Computed values

orthorhombic Ba2CuO3 (Immm) was studied in r2SCAN, where its lattice constant a equals 3.801 Å, its lattice constant b equals 4.117 Å, its lattice constant c equals 13.05 Å, its density equals 6.281 g/cm³, its mean distance to the nearest neighbour equals 2.195 Å and its shortest distance between two atoms equals 1.914 Å.
Nb incorporated on the Ta sublattice in tetragonal SbTaTi2 (P4_2/mmc) (sublattice concentration 1/8) was studied in HSE03, where its density of states within about 0.4 eV of the Fermi level equals 1.098 states/eV per atom.
monoclinic As2Cd (P2_1/c) was studied in PET-MAD-S 1.6 (machine-learned potential), where its formation energy equals -0.14 eV/atom. In the lab, As2Cd (I4122) shows a formation enthalpy of -23.4 kJ/mol (emf of a molten-salt cell).
Cr incorporated on the Mo sublattice (8-fold site) in rhombohedral Mo3Ti2 (R-3m) (sublattice concentration 1/21) was studied in PBEsol, where its density of states within about 0.4 eV of the Fermi level equals 1.025 states/eV per atom.
A nanosheet of trigonal InSe3Y (P3m1) (thickness of 3 layers) was studied in rVV10, where its cleavage energy equals 0.56 J/m2.
A (101)-oriented surface of tetragonal Al5MnPd4 (P4/mmm) (11.8-Å-thick slab) was studied in HSE06 (remark: doubtful), where its work function equals 4.36 eV.
Within r2SCAN, the (100) surface of Fr4OCl2 (I4/mmm) (14.5 Å film) is found to have an electron affinity of 1.38 eV.
Ag incorporated on the Mg sublattice in hexagonal Au2MgY (P6_3/mmc) (sublattice concentration 1/8) was studied in r²SCAN+SOC, where its density of states within about 0.4 eV of the Fermi level equals 0.490 states/eV per atom.
Neutral antisite Cl on the S sublattice in monoclinic Cl6Hg3S2Zr (P2_1/c) (48-atom supercell, elemental reference states) was studied in r2SCAN (remark: doubtful: it includes the strain energy of another functional's geometry), where its formation energy equals 1.02 eV.
Within r²SCAN+rVV10, neutral antisite Mo on the W sublattice in orthorhombic C4Cr2MoW (Pmm2) (32-atom supercell, elemental reference states) is found to have a formation energy of 0.00 eV.
cubic NiTa3 (Pm-3n) was studied in r2SCAN, where its lattice constant a equals 5.065 Å.
Within HSE06+D3(BJ), O incorporated on the N sublattice in triclinic Cl4NV (P-1) (sublattice concentration 1/6) is found to have a calculated widest gap near the Fermi level of 2.620 eV, a calculated gap between filled and empty levels of 2.620 eV and a net spin moment of the cell of 1 μB.